Calculations on YCd4PO4 in #123 with DFT (LDA) yield a volume of 15.8 Å³ per atom. Calculations on CoNiAl in #8 (under biaxial strain of +2% in the (001) plane) with PET-OMat-S (machine-learned potential) yield an energy relative to the unstrained cell of 6.503 meV/atom and a mean in-plane stress, positive in tension of 4.342 GPa. With revPBE, we obtain for ordered Ga0.5Al0.5Sb in #12 (remark: doubtful: the k-mesh, or the interpolation on it, may be too coarse) a density of states within about 0.2 eV of the Fermi level of 0.343 states/eV per atom and a mean Fermi velocity of 9.849 10⁵ m/s. Calculations on Sr2BiVO6 in #107 with PBE+U yield an energy of formation of -2.55 eV per atom. Calculations on In4AlP2Sb3 in #160 (at the lattice parameters of In4AlAs2Sb3) with HSE06+D3(BJ) yield a calculated band gap of 0.00 eV. Calculations on Ge2BiSb3Se8 in #8 with DFT (LDA) yield a volume of 23.9 Å³ per atom. Calculations on cubic lead titanium oxide with TPSS (remark: doubtful: it includes the strain energy of another functional's geometry) yield an energy of formation of -2.36 eV per atom. In experiments on PbTiO3 (macedonite, P4mm), the formation enthalpy is -1198.7 kJ/mol (298.15 K). With rev-vdW-DF2, we obtain for rosiaite-type lead metaantimonate a volume of 15.5 Å³ per atom. In the lab, PbSb2O6 (P-31m) shows a volume of 14.49 Å³/atom (diffraction). With PW91, we obtain for L21 MnCo2Sb a mean Fermi velocity of 5.861 10⁵ m/s and a largest spin moment on one atom of 3.455 μB. Calculations on ZnSc2S2Se2 in Cmm2 with DFT (LDA) yield a mean electron mass of 0.39 electron masses. Calculations on TlVSi2O6 in C2/c with DFT-r2SCAN yield a largest spin moment on one atom of 1.870 μB. Calculations on Li2TaNbS6 in R3 (-2% biaxial strain in the (0001) plane) with DFT-PBE yield a lowest optical phonon at the zone centre (negative if imaginary) of 63.43 cm⁻¹. Calculations on CdHgSe2 in R3m (on the lattice of CdHgS2) with DFT-r2SCAN yield a calculated band gap of 0.26 eV. Calculations on BC8 elemental silicon with DFT-r2SCAN (remark: without LO-TO splitting) yield a top optical phonon of 454 cm⁻¹. Measurements on Si (diamond cubic, Fd-3m) find a highest zone-centre phonon of 520 cm⁻¹ (single crystal, micro-Raman). Calculations on wurtzite Si0.5Ge0.5 with DFT-PBEsol yield an energy relative to the Pmna structure of 14.61 meV/atom. Calculations on Na3Cl2Br in #187 (under biaxial strain of +1.5% in the (0001) plane) with PW91 yield a volume of 25.1 Å³ per atom. Calculations on ordered Hf0.25Zr0.75S2 in #1 (uniaxially strained by -2.4% along [100], zero transverse strain) with GFN1-xTB (tight binding) yield a hole mass (harmonic mean over directions) of 0.665 m_e, an energy relative to the unstrained cell of 4.300 meV/atom and a uniaxial stress, positive in tension of -2.725 GPa. With DFT-PBE, we obtain for Pb2SnSe3 in #47 a density of states within about 0.4 eV of the Fermi level of 0.382 states/eV per atom. With DFT-r2SCAN, we obtain for Ta2CrN3 in #187 (under an applied pressure of 4 GPa) (remark: doubtful) a calculated band gap of 0.00 eV. Calculations on ordered Ge0.5Si0.5O2 in #4 (at the lattice parameters of SnSiO4) with DFT-PBE yield a calculated smallest direct gap of 3.771 eV. With PW91, we obtain for CaF2 in P42/mnm a volume of 16.2 Å³ per atom. When CaF2 (Fm-3m) is measured, the volume is 13.59 Å³/atom (diffraction). Calculations on ordered Sc0.5Al0.5N in #166 with DFT-PBEsol (remark: doubtful: it includes the strain energy of another functional's geometry) yield an energy relative to the P4/mmm order of -99.71 meV/atom. With PBE+D3(BJ), we obtain for WMoSe3Te in #156 a calculated band gap of 0.65 eV. With DFT-PBE, we obtain for Mn4GaAlB4 in #12 (under biaxial strain of +0.5% in the (010) plane) a net moment of 0.17 μB per atom.